DFT results

formula, symmetry, system, theory, remark, result, lab value
Cu2HfSSe2, P-1, "neutral sulfur-on-selenium antisite defect (S_{Se}) (6-fold site), 24-atom supercell, elemental reference states", r²SCAN+SOC, doubtful: it includes the strain energy of another functional's geometry, formation energy -0.2 eV, -
CdZn5S6, Cm, "neutral Zn-on-Cd antisite, 48-atom cell, from the pure elements", DFT (LDA), doubtful: it includes the strain energy of another functional's geometry, formation energy -0.2 eV, -
CoAuIn, P3m1, "(11-20) surface, 8.9 Å film", DFT (PBEsol), -, nearest-neighbor distance averaged over all atoms 2.554 Å; height difference between the highest and lowest nuclei in the film 7.851 Å; minimum nearest-neighbour distance 2.301 Å, -
In2Ga4AlSb7, Imm2, "neutral H interstitial, 28-atom cell, from the pure elements", DFT (r2SCAN), -, formation energy 1.5 eV, -
ordered GaTe0.5Se0.5, P63mc, "2D slab, 3 layers thick", GW (G0W0 from r²SCAN), -, theoretical minimum vertical band gap 1.859 eV, "GaTe0.5Se0.5 (alloy, monoclinic, C2/m): band gap 1.8 eV (nanostructure, photoluminescence)"
Mn3FeSn2F12, C2, -, DFT (r2SCAN), -, net spin moment 1.1 Bohr magnetons per atom, -
Cs2TeO2F4, C2/m, "(010) surface, 12.5 Å film", hybrid DFT (HSE06), -, nearest-neighbor distance averaged over all atoms 2.132 Å; height difference between the highest and lowest nuclei in the film 11.87 Å; minimum nearest-neighbour distance 1.797 Å, -
Ba2Cu4Zn5(100) surface, C2/m, d_slab = 5.1 Å, r²SCAN+SOC, -, work function φ 2.1 eV, -
CuAl2-type AgIn2, -, "tantalum at the silver position (Ta_{Ag}), site fraction 1/8", DFT (r2SCAN), -, cell parameter a 6.908 Å; lattice parameter c 5.649 Å; avg. dopant–NN distance (10 neighbors) 2.929 Å; change in cell volume per atom 0.295 %, -
Rb2MgCl2Br2, I4/mmm, -, HSEsol, -, theoretical minimum vertical band gap 5.517 eV, -
Mg3Y3CuGe2, P-62m, "neutral hydrogen interstitial defect (H_{i}), 27-atom supercell, elemental reference states", PET-OMat-S (machine-learned potential), -, formation energy -0.4 eV, -
Mg12RhIn3, P4/mmm, -, optPBE-vdW, -, DOS within ~0.4 eV of E_F 0.441 states/eV per atom, -